First-principles data

| Compound | Symmetry | Case | Theory | Volume [Å³/atom] | experiment |
|---|---|---|---|---|---|
| Ti3VSi4 | Pmmm | +3% biaxial strain in the (010) plane | DFT-PBE | 14.4 | - |
| FeGa₂Se₄ | I-42m | - | DFT-PBE | 24.9 | - |
| HfZrSi₂O₈ | C222 | - | DFT (LDA) | 11.1 | - |
| L11 PtCu | R-3m | - | MEAM (force field) | 13.8 | - |
| cubic hafnium oxide | Fm-3m | external pressure of 6 GPa | DFT-r2SCAN | 10.4 | HfO2 (Fm-3m) at ambient pressure: volume = 11.15 Å³/atom (diffraction) |
| tetragonal barium titanate | - | external pressure of 8 GPa | PET-OMAD-S (machine-learned potential) | 12.0 | BaTiO3 (P4mm) at ambient pressure: volume = 12.86 Å³/atom (diffraction) |
| antimony | P6₃/mmc | - | DFT (LDA) | 29.0 | volume = 25.11 Å³/atom (diffraction) |
| SnGeO₄ | P2/c | - | rigid-ion Morse (force field) | 10.5 | - |